DFT results

| Formula | Symmetry | System | Method | Remark | Calculated bandgap energy [eV] | expt. |
|---|---|---|---|---|---|---|
| Al2NP | R3m | (0001) plane strained biaxially by -1.2% | HSE06+D3(BJ) | - | 0.2 | - |
| LuAlO3 | Pmc2_1 | - | HSE06 | - | 6.0 | - |
| LaCuAs2 | R-3m | - | HSE06 | - | 0.0 | - |
| Ga7P5Sb2 | R3m | with the lattice vectors of In7P5Sb2 | HSE06 | - | 0.0 | - |
| Rb4KH5 | R-3m | - | GW (G0W0@r²SCAN) | - | 5.5 | - |
| Zn2Al3 | R-3m | - | HSE06 | - | 0.0 | - |
| VHf2MoC4 | Pmmm | - | HSE06 | - | 0.0 | - |
| BeHgMg2S4 | R3m | - | HSE06 | - | 2.3 | - |
| ZnCdSSe | Cm | - | HSE06 | - | 2.1 | Cd0.5Zn0.5S0.5Se0.5 (wurtzite, P63mc): band gap = 2.43 eV (film, 300 K, optical transmission) |
| 2H-GaSb | - | - | HSE06 | - | 0.8 | GaSb (P63mc): band gap = 0.84 eV (nanostructure, monochromated valence EELS onset) |
| Hf2NiAu | P4mm | - | PBEsol | - | 0.0 | - |
| Sn3Pb3C4Ge2 | Cm | - | PBEsol | - | 0.0 | - |
| B1 MgO | - | +2% uniaxial deformation along [001] | AM05 | - | 4.7 | unstrained MgO (NaCl type, Fm-3m): band gap = 8.0 eV |
| BeAg2I4 | I-42m | - | CAM-B3LYP | - | 6.2 | - |
| FrKF2 | R-3m | (0001) plane strained biaxially by -2.4% | HSE06 | - | 7.0 | - |
| Zr3TiSi4 | Cm | - | PBEsol | doubtful: it relaxed to a cell whose proportions differ from the given one's by over 8% | 0.0 | - |
| Mg5TeSe4 | Immm | - | HSE06 | - | 1.7 | - |
| Sc3S4 | I4/mmm | - | AM05 | - | 0.0 | - |
| SnGeSiN4 | Imma | - | HSE06 | - | 2.2 | - |
| HfP2 | P6/mmm | - | HSE06 | - | 0.0 | - |
| BaTiN2 | P4/nmm | - | PBEsol | - | 0.5 | - |
| WNb | Fd-3m | - | MS0 | - | 0.0 | - |
| K2CuIrH6 | P-3m1 | - | HSE06 | - | 3.2 | - |
| ZrPd2Cd | Fm-3m | with the lattice vectors of ZrPd2In | HSE06 | - | 0.0 | - |